Task: estimate the hybrid DFT (HSE06) result for BSi₂As (I-42d) ((001) in-plane biaxial strain of -0.75%).
Answer: theoretical bandgap 0.6 eV

Q: What does PBEsol+DMFT give for AlFeB₂O₆ (R-3) (remark: not the ground state)?
A: The theoretical bandgap is 5.0 eV.

Q: What does hybrid DFT (HSE06) give for SrMgO₂ (strontium magnesium oxide) (I4₁/amd)?
A: The theoretical bandgap is 4.9 eV.

Q: What does HSEsol give for intermetallic V₃W₂ (Fmmm)?
A: The theoretical bandgap is 0.0 eV.

Task: estimate the DD-RSH-CAM result for MgGeSbAsO₈ (Cm).
Answer: theoretical bandgap 5.2 eV

Task: estimate the DFT (PBEsol) result for Ti2HfGa5 (I4mm).
Answer: theoretical bandgap 0.0 eV

Task: estimate the rVV10 result for Ga₃BP₄ (R3m) (+2% uniaxial deformation along [0001], cell otherwise fixed).
Answer: theoretical bandgap 0.6 eV

Q: What does r2SCAN+SOC give for ordered In₀.₈Ga₀.₂As₀.₂Sb₀.₈ (Imm2) (at 1.5 GPa)?
A: The theoretical bandgap is 0.0 eV.

Task: estimate the B3PW91 result for GeBi₄Te₇ (P-3m1) (+1.5% shear, axes [1-100] and [0001]).
Answer: theoretical bandgap 1.4 eV
Experiment gives unstrained GeBi4Te7 (P-3m1) a band gap of 0.21 eV (electrical resistivity).

Q: What does hybrid DFT (HSE06) give for MnHfBr₆ (manganese hafnium bromide) (R-3)?
A: The theoretical bandgap is 3.8 eV.

Q: What does N12-SX give for Al₂O₃ (aluminum oxide) (R3m) ((0001) in-plane biaxial strain of -1.5%)?
A: The theoretical bandgap is 6.9 eV.
In the lab, unstrained Al2O3 (R-3c) shows a band gap of 8.8 eV.

Task: estimate the rVV10 result for ScSnTe3 (P-31m).
Answer: theoretical bandgap 0.2 eV

Q: What does DFT (r2SCAN) give for ordered IrGa₀.₇₅Al₀.₂₅ (P4/mmm)?
A: The theoretical bandgap is 0.0 eV.

Task: estimate the PBEsol+D3(BJ) result for MgTe (P3m1).
Answer: theoretical bandgap 2.4 eV
Experimentally, MgTe (F-43m) has a band gap of 3.6 eV.

Task: estimate the r2SCAN+D3(BJ) result for YLuB2 (P-1).
Answer: theoretical bandgap 0.0 eV

Task: estimate the DSH result for RaP₂O₆ (P-31m).
Answer: theoretical bandgap 7.9 eV

Task: estimate the GFN1-xTB (tight binding) result for B4N2PAs (P3m1) (at 3 GPa).
Answer: theoretical bandgap 0.4 eV

Task: estimate the TASK result for CsScSe₂ (cesium scandium selenide) (P-3m1).
Answer: theoretical bandgap 2.4 eV

Q: What does CAM-B3LYP give for Cs₂TeCl₄I₂ (I4/mmm) (at 4.5 GPa)?
A: The theoretical bandgap is 4.1 eV.

Task: estimate the PBEsol+SOC result for intermetallic Mn₇Al₂ (P-3m1) (remark: doubtful).
Answer: theoretical bandgap 0.0 eV

Task: estimate the TASK result for CaAl2Te2Se2 (Pnc2) (on the lattice of SrAl2Te2Se2).
Answer: theoretical bandgap 3.4 eV

Task: estimate the HISS result for NbTaMo4 (Cmmm) (+1.5% shear strain between [100] and [001]).
Answer: theoretical bandgap 0.0 eV

Q: What does DFT (PBEsol) give for CsRbK4Te2H2 (I4/mmm) (-3% uniaxial strain along [110])?
A: The theoretical bandgap is 2.2 eV.

Q: What does DFT-LDA give for GeSiC (P3m1) (-2% uniaxial strain parallel to [0001])?
A: The theoretical bandgap is 0.0 eV.